TiWN2 (R-3m) (at 1.5 GPa) was studied in PBEsol, where its density of electronic states g(E) within roughly 0.2 eV on either side of the Fermi level equals 0.515 states/eV per atom. FeNiLi₂O₄ (#119) was studied in MACE-MPA-0 (machine-learned potential) (remark: without LO-TO splitting), where its highest Γ-point phonon frequency equals 436 cm^-1. In6AsSb5 (P3m1) was studied in SevenNet-0 (machine-learned potential), where its lowest Γ-point phonon frequency excluding acoustic modes (imaginary reported as negative) equals 19.99 cm^-1. Cd₂BaP₂ (#164) ((112̄0) in-plane biaxial strain of +1%, no out-of-plane cell relaxation) was studied in WC, where its electron band mass equals 0.05 m₀. Al₅Ni (#71) (at 1.5 GPa) was studied in r2SCAN, where its density of electronic states g(E) within roughly 0.4 eV on either side of the Fermi level equals 0.378 states/eV per atom. Within LDA, SnInTa₂S₄ (#187) (uniaxial strain ∥ [0001]: -0.75%) is found to have a density of electronic states g(E) within roughly 0.4 eV on either side of the Fermi level of 0.335 states/eV per atom. Y2Sc5N7 (R-3m) (+2% biaxial strain in the (0001) plane) was studied in LDA, where its density of electronic states g(E) within roughly 0.4 eV on either side of the Fermi level equals 0.046 states/eV per atom, its ΔE vs. the undeformed cell equals 12.82 meV per atom and its mean biaxial stress (tension positive) equals 8.664 GPa. rhombohedral perovskite lanthanum gallate was studied in PBEsol, where its mean atomic volume equals 11.7 A^3/atom. Experiment gives it a volume of 11.91 Å³/atom (diffraction). Within PET-OMat-S (machine-learned potential), ZrVTe8 (P422) is found to have a mean atomic volume of 30.9 A^3/atom. Sn₂GeTe₃ (#164) ([11̄00], [0001] shear strain component = +1.2%) was studied in PET-OMat-S (machine-learned potential), where its ΔE vs. the undeformed cell equals 0.587 meV per atom and its shearing stress equals 0.494 GPa. Within PBEsol, ZrTiO4 (Cmmm) (+1% biaxial strain in the (001) plane) is found to have a mean atomic volume of 11.7 A^3/atom. Within RPBE, Mg₄Cd₄Te₇Se (#156) (remark: doubtful: it includes the strain energy of another functional's geometry) is found to have a formation energy per atom of -0.67 eV per atom. AlB₅N₄P₂ (#156) was studied in rev-vdW-DF2, where its electron band mass equals 0.85 m₀. AlVO4 (I-4m2) was studied in PBE, where its lattice parameter a equals 3.697 Å, its unit-cell parameter c equals 9.151 Å, its ρ equals 3.767 g cm⁻³, its mean NN distance equals 1.882 Å, its d_min(V–first shell) equals 1.879 Å and its maximum distance from V to its first-shell neighbors equals 1.882 Å. Within PBE, Fe₁₂CrSi₃ (#221) is found to have a formation energy per atom of -0.23 eV per atom. Within PET-OMat-S (machine-learned potential), γ-triphosphorus pentanitride (at 6 GPa) is found to have a mean atomic volume of 9.2 A^3/atom. In experiments on P3N5 (Imm2) at ambient pressure, the volume is 9.25 Å³/atom (diffraction). Within PBE, a two-dimensional structure of TiHfS₆ (remark: doubtful) is found to have a valence band maximum below the vacuum level of 5.74 eV. Within GFN1-xTB (tight binding), Ag₂ClBr (#123) is found to have a theoretical band-gap energy of 1.56 eV. Within PBE, rock-salt lanthanum monosulfide is found to have a mean atomic volume of 25.5 A^3/atom. In the lab, it shows a volume of 24.24 Å³/atom (diffraction). Ag₄NaP₂ (#166) was studied in SevenNet-0 (machine-learned potential), where its GH equals 11.15 GPa, its Young's modulus (Voigt–Reuss–Hill average) equals 31.20 GPa, its elastic constant C11 equals 95.98 GPa, its elastic constant C12 equals 80.82 GPa, its elastic constant C13 equals 33.40 GPa and its elastic constant C33 equals 46.05 GPa. yttrium trihydride (#221) was studied in PBE, where its mean atomic volume equals 19.1 A^3/atom. In experiments on YH3 (P-3c1), the volume is 9.57 Å³/atom (diffraction). MoW₃Se₈ (#44) was studied in PBE+D3(BJ) (remark: doubtful), where its electron band mass equals 0.48 m₀. NaLaVO4 (I4mm) (spins alternating (101) planes) was studied in PBE, where its mean atomic volume equals 12.7 A^3/atom. Within PBE, γ′-Fe₄C (FM state) is found to have a lattice parameter a of 3.780 Å, a ρ of 7.238 g cm⁻³ and a mean NN distance of 2.046 Å. NaTi2V6O13 (P1) was studied in PBE+U, where its formation energy per atom equals -2.70 eV per atom. Ti4CN (I-4m2) (+0.5% biaxial strain in the (001) plane) was studied in PBEsol, where its mean atomic volume equals 12.8 A^3/atom. Ti₃HfO₈ (#21) (-3% equibiaxial strain in (001)) was studied in PET-OMat-S (machine-learned potential), where its ΔE vs. the undeformed cell equals 14.34 meV per atom and its mean biaxial stress (tension positive) equals -6.265 GPa. β-Ti3Au (Pm-3n) (-1% biaxial strain in the (001) plane) was studied in PET-MAD-S 1.6 (machine-learned potential), where its mean atomic volume equals 16.4 A^3/atom. In the lab, unstrained Ti3Au (Pm-3n) shows a volume of 16.54 Å³/atom (diffraction). zirconium germanate (#115) was studied in GLLB-SC, where its electron band mass equals 0.33 m₀. Bi₂V₃Sc₃ (#38) (at 0.5 GPa) was studied in LAK (remark: doubtful), where its density of electronic states g(E) within roughly 0.2 eV on either side of the Fermi level equals 1.029 states/eV per atom. molybdenum diarsenide (#139) was studied in vdW-DF-C09, where its formation energy per atom equals 0.03 eV per atom. Within MACE-MPA-0 (machine-learned potential), InNa (#166) is found to have a formation energy per atom of -0.07 eV per atom.